Computed values

MoCuNi2 (#119); GGA-PBEsol; volume 11.8 Å³ per atom
Hf2GaBi3 (#115); r²SCAN (remark: without LO-TO splitting); highest zone-center phonon frequency 167 cm⁻¹
Ca2VAsO7 (Cm), +1% uniaxial strain along [100]; PET-MAD-S 1.6 (machine-learned potential); energy relative to the unstrained cell 0.476 meV/atom; uniaxial stress, positive in tension 1.055 GPa
cinnabar CdTe; B3LYP; calculated smallest direct gap 1.284 eV [lab value: CdTe (F-43m): band gap = 1.45 eV (bulk)]
Na2NiBr5 (#107); PBEsol+SOC; net magnetic moment 0.12 μB per atom
Ba2Cu3AgO4 (#12), pressurized to 1.5 GPa; HSE (remark: without LO-TO splitting); highest zone-center phonon frequency 622 cm⁻¹
Mg2BN2Br (C2/c), at 8 GPa; r²SCAN; lattice constant a 9.078 Å; lattice constant b 6.586 Å; lattice constant c 6.044 Å; density 3.363 g/cm³; mean distance to the nearest neighbour 1.773 Å; shortest distance from B to its first shell of neighbours 1.322 Å [lab value: Mg2BN2Br (C2/c): a = 9.151, b = 6.621, c = 6.476 Å (powder diffraction, on the paper's own axes); Mg2BN2Br (monoclinic) at ambient pressure: density = 3.004 g/cm³ (powder, X-ray density)]
HfZrB2 (Amm2); HSE (remark: doubtful: it includes the strain energy of another functional's geometry); formation energy -0.77 eV per atom